r2SCAN run on hexagonal close-packed Ni finished: net spin moment of the cell = 23.98 μB, largest spin moment on one atom = 0.684 μB; vs experiment: Ni (fcc, Fm-3m): ordered moment 0.6 μB (for Ni, 0 K, neutron diffraction)
HSE06 run on scheelite VGdO4, (0 0 1) surface plane, 11.3 Å thick finished: calculated band gap = 4.3 eV
r2SCAN run on Cr8N [P4_2/mnm], (1 0 0) surface plane, 12.4 Å thick finished: surface energy = 3.3 J/m2
LDA run on ordered Sn0.375Si0.625 [P3m1], neutral Sn vacancy defect (v_Sn) (next to 4 Sn), Sn-rich environment, 32 atoms per supercell (remark: doubtful: it includes the strain energy of another functional's geometry) finished: defect formation energy = 0.7 eV
vdW-DF-cx run on Pt5Ti, slab model of the (100) surface, ≈10 Å thick, Pt → Co substitution at the outermost Pt sites (remark: doubtful) finished: work function = 3.8 eV
PET-OMat-S (machine-learned potential) run on La2Sc2Bi2P [I4/mmm], Sb substituting for Bi, 1 in 10 finished: substitution energy = -0.4 eV
vdW-DF-C09 run on CaF2-type NiSi2 finished: density of states within about 0.4 eV of the Fermi level = 0.317 states/eV per atom
MS0 run on Al2GaN2P [P3m1], substitutional Mg on the Al site (Mg_Al) (site 3 of 4), site fraction 1/16 (remark: doubtful: it includes the strain energy of another functional's geometry) finished: substitution energy = 0.0 eV
LDA run on Li2CsSb [Pmmn], (1 0 0) surface plane, 9.5 Å thick finished: electron affinity = 2.1 eV
r²SCAN+D3(BJ) run on SnMg4GeO8 [F-43m] finished: hole mass (harmonic mean over directions) = 0.910 m_e
SevenNet-0 (machine-learned potential) run on SrCsTeF [P4/nmm] finished: volume = 32 Å³/atom
HSE06 run on ZnAs2 [P4_32_12], substitutional Hg on the Zn site (Hg_Zn), site fraction 1/16 finished: calculated widest gap near the Fermi level = 1.575 eV, calculated gap between filled and empty levels = 1.575 eV; vs experiment: undoped ZnAs2 (monoclinic, P21/c): band gap 1.05 eV (exciton optical spectroscopy)
r2SCAN run on Cd3Zn4Te7 [R3m], Ag substituting for Cd (site 2 of 3), 1 in 9 (remark: doubtful: the moment doesn't fit the electron count, so bands are partly filled on this k-mesh) finished: net spin moment of the cell = 0.555 μB, largest spin moment on one atom = 0.065 μB
optB88-vdW run on Al5PdZr [P4/mmm], substitutional Pt on the Pd site (Pt_Pd), site fraction 1/4 finished: density of states within about 0.4 eV of the Fermi level = 0.388 states/eV per atom
r2SCAN run on Ni6In2N [Fm-3m] finished: lattice constant a = 7.541 Å, density = 9.230 g/cm³, mean distance to the nearest neighbour = 2.068 Å, mean distance from In to its 12 nearest neighbours = 2.666 Å
PBEsol run on ordered Mg0.5Hg0.5S [Pmn2_1] finished: volume = 24 Å³/atom
PBEsol run on Cs4TeHI [I4mm], (100) surface, 11.3 Å film finished: distance between the film's outermost nuclei = 9.513 Å, shortest distance between two atoms = 2.880 Å
HSE06 run on NiBaO2 [Cmcm], substitutional Au on the Ni site (Au_Ni), site fraction 1/8 (remark: doubtful: it includes the strain energy of another functional's geometry) finished: substitution energy = 4.0 eV
r2SCAN run on Cd4Mg2SSe5 [P1] finished: hole mass (harmonic mean over directions) = 0.423 m_e, shear modulus (Hill average) = 16.04 GPa, Young's modulus (Hill average) = 43.69 GPa, energy of mixing from Cd6SSe5 and Mg6SSe5 in the P31m structure = 2.716 meV/atom, Poisson's ratio (Hill average) = 0.362, longitudinal speed of sound in a polycrystal = 3.981 km/s
r²SCAN+D3(BJ) run on PbYb [P4/mmm] (remark: 4f levels left out) finished: calculated band gap = 0.0 eV
r2SCAN run on Al6Au2Pd [Immm], (0 0 1) surface plane, 6.3 Å thick finished: work function = 4.6 eV
MACE-MPA-0 (machine-learned potential) run on NiMgO3 [R-3] finished: elastic constant C44 = 76.63 GPa, Poisson's ratio (Hill average) = 0.297, longitudinal speed of sound in a polycrystal = 7.463 km/s, transverse speed of sound in a polycrystal = 4.009 km/s, elastic Debye temperature = 626.7 K
PBEsol run on Rb4Ag2As2SeS7 [P1], close pair finished: interaction energy of the pair (negative for attraction) = -0.033 eV
HSE06 run on ScCr2Te4 [C2/m], (110) surface, 11.3 Å film (remark: doubtful: it includes the strain energy of another functional's geometry) finished: surface energy = 0.5 J/m2